DFT results

| Compound | Symmetry | Case | Method | Bulk modulus [GPa] | observed |
|---|---|---|---|---|---|
| ordered Si0.5Ge0.5O2 | Cmmm, orthorhombic | - | PBEsol | 263 | - |
| PbS | P6_3/mmc, hexagonal | - | PBEsol | 58 | PbS (Fm-3m): bulk modulus 52.9 GPa |
| rocksalt SnAs | Fm-3m, cubic | - | PBE | 65 | - |
| LaYO3 | P-6m2 | - | PBEsol | 107 | - |
| face-centered cubic Ir | - | - | PBEsol | 391 | bulk modulus 358 GPa (fcc) |
| CsCl-type NiAl | - | - | RPBE | 152 | bulk modulus 166 GPa |
| IrRhAl2 | P4/mmm, tetragonal | SL with (m, n) = (1, 1) | PET-OMat-S (machine-learned potential) | 208 | - |
| In2AlP2As | I-4m2, tetragonal | - | PBEsol | 69 | - |
| zincblende ZnS | F-43m, cubic | biaxially strained by +1% in the (001) plane | PBEsol | 78 | unstrained ZnS (sphalerite, F-43m): bulk modulus 76.9 GPa |
| cristobalite-type BAsO4 | - | - | PET-OMAD-S (machine-learned potential) | 54 | bulk modulus 49 GPa (powder, high-pressure X-ray diffraction) |
| CuMgPdSn | F-43m, cubic | - | PBEsol | 111 | - |
| diamond-cubic Ge | Fd-3m | - | PBEsol | 67 | bulk modulus 77 GPa (experimental reference value) |
| zincblende GaP | F-43m, cubic | biaxially strained by +0.5% in the (001) plane | PBEsol | 83 | unstrained GaP (F-43m): bulk modulus 89.3 GPa |
| Ir2CuAl | P3m1, trigonal | - | r²SCAN | 237 | - |
| zincblende BeS | F-43m, cubic | - | PBEsol | 97 | bulk modulus 105 GPa |
| ZnGeN2 | R-3m | - | PET-MAD-S 1.6 (machine-learned potential) | 218 | - |